First-principles data

| compound | space group | case | method | remark | result | lab value |
|---|---|---|---|---|---|---|
| sinoite (disilicon dinitride oxide) | - | - | r2SCAN+rVV10 | - | heat of formation -1.87 eV/atom | formation enthalpy -925 kJ/mol (sinoite, 298.15 K) |
| orthorhombic YNiSi3 | Cmmm | - | r2SCAN | - | atomization energy per atom 5.26 eV/atom | - |
| monoclinic Pb5S2I6 | C2/m | r2SCAN+rVV10 optimized structure | B3LYP | it relaxed far from the starting structure | computed band gap 2.88 eV | band gap 1.73 eV (diffuse reflectance) |
| monoclinic sodium triborate (NaB3O5) | P2_1/c | - | r2SCAN | - | atomic volume 11.0 Å³ per atom | volume 11.12 Å³/atom (diffraction) |